First-principles data

| crystal | space group | case | method | remark | result | experiment |
|---|---|---|---|---|---|---|
| WN | No. 186 | biaxially strained by +3% in the (0001) plane | r2SCAN | - | (0001) out-of-plane strain -2.163 % | - |
| VFeC | No. 156 | uniaxial strain ∥ [0001]: +0.8% | PBEsol | - | a 2.850 angstrom; lattice parameter c 4.199 angstrom; crystal density 6.678 g/cm³; average nearest-neighbor distance 1.929 angstrom; minimum first-shell coordination distance d_min of C 1.896 angstrom; longest C–X distance (X = first-shell neighbor) 1.995 angstrom | - |
| Ba₂CuS₃ | No. 174 | - | PBE | - | magnetization M 0.2 μB per atom | - |
| zinc-blende GaAs | - | uniaxial strain ∥ [111]: -3% | GFN1-xTB (tight binding) | without LO-TO splitting | ω_max(Γ) 229 cm-1 | unstrained GaAs (F-43m): highest zone-centre phonon 267.5 cm⁻¹ (zone-centre TO phonon) |